{"formula": "ordered Zr0.5Hf0.5O2", "sg": "R-3m, #166", "case": "constrained to the ZrTiO4 lattice", "xc": "DFT-PBEsol", "lowest optical phonon at the zone centre (negative if imaginary) [cm⁻¹]": 125.5, "mean electronic relative permittivity": 5.547, "long-wavelength refractive index (mean over directions)": 2.355, "birefringence (extraordinary less ordinary index)": 0.013}
{"formula": "rocksalt scandium bismuthide", "xc": "DFT-r2SCAN", "density of states within about 0.2 eV of the Fermi level [states/eV per atom]": 0.153, "mean Fermi velocity [10⁵ m/s]": 6.155}
{"formula": "Ba2O9SrTi3", "sg": "Amm2, #38", "xc": "rSCAN", "electron effective mass [m_e]": 0.73}
{"formula": "ordered In0.8Ga0.2As0.4Sb0.6", "sg": "Cm, #8", "case": "biaxially strained by +0.75% in the (100) plane", "xc": "DFT-PBEsol", "longest distance from Sb to its first shell of neighbours [Å]": 2.839, "strain normal to the (100) plane [%]": -0.561}
{"formula": "Cd3STe5Zn3", "sg": "Cm, #8", "case": "biaxially strained by -1.5% in the (001) plane", "xc": "DFT (LDA)", "hole mass (harmonic mean over directions) [m_e]": 0.191, "energy relative to the unstrained cell [meV/atom]": 3.840, "mean in-plane stress, positive in tension [GPa]": -1.450}
{"formula": "corundum-type In2O3", "sg": "R-3c", "case": "+3% uniaxial strain along [0001]", "xc": "DFT-PBEsol", "lattice constant a [Å]": 5.464, "lattice constant c [Å]": 14.95, "density [g/cm³]": 7.154, "mean distance to the nearest neighbour [Å]": 2.135, "shortest distance from In to its first shell of neighbours [Å]": 2.135, "longest distance from In to its first shell of neighbours [Å]": 2.262, "experiment": "unstrained In2O3 (corundum type, R-3c): a = 5.49, c = 14.52 Å; unstrained In2O3 (rhombohedral, R-3c): density 7.31 g/cm³"}
{"formula": "CsGaO2", "sg": "P4/mmm, #123", "xc": "DFT (LDA)", "remark": "doubtful: it includes the strain energy of another functional's geometry", "formation energy [eV/atom]": -1.57}
{"formula": "AlBiPd6", "sg": "P4/mmm, #123", "case": "-1.5% [001] uniaxial strain, lateral dimensions fixed", "xc": "DFT-PBEsol", "energy relative to the unstrained cell [meV/atom]": 2.537, "uniaxial stress, positive in tension [GPa]": -3.558}
{"formula": "CoSi2Y2", "sg": "C2/m, #12", "xc": "DFT-PBE", "magnetic moment [μB/atom]": 0.00}
{"formula": "chalcopyrite AgGaS2", "sg": "I-42d", "case": "+3% biaxial strain in the (001) plane, other dimensions held", "xc": "DFT-PBE", "mean distance to the nearest neighbour [Å]": 2.433, "shortest distance from Ga to its first shell of neighbours [Å]": 2.365, "longest distance from Ga to its first shell of neighbours [Å]": 2.365}
{"formula": "Ru2Sc3", "sg": "P63/m, #176", "xc": "PET-MAD-S 1.6 (machine-learned potential)", "bulk modulus [GPa]": 103}
{"formula": "NiO10P2Ti2", "sg": "P21/c, #14", "xc": "PBE+U", "lattice constant a [Å]": 7.420, "lattice constant b [Å]": 7.446, "lattice constant c [Å]": 7.424, "β of the conventional cell [°]": 119.6, "experiment": "a = 7.383, b = 7.323, c = 7.344 Å (powder X-ray diffraction, on the paper's own axes)"}
{"formula": "TiNiSi4", "sg": "P4/mmm", "xc": "DFT-PBE", "calculated band gap [eV]": 0.00}
{"formula": "HfO6Zr2", "sg": "P-3m1, #164", "xc": "GW (G0W0@PBE)", "calculated smallest direct gap [eV]": 5.055}
{"formula": "SrPd2AsBi", "sg": "I4mm", "xc": "DFT-PBEsol", "formation energy [eV/atom]": -0.65}
{"formula": "TbN", "sg": "Fm-3m", "case": "-0.8% uniaxial strain along [111]", "xc": "DFT-PBEsol", "remark": "doubtful", "density of states within about 0.2 eV of the Fermi level [states/eV per atom]": 1.977, "spin polarisation near the Fermi level [%]": -96.25}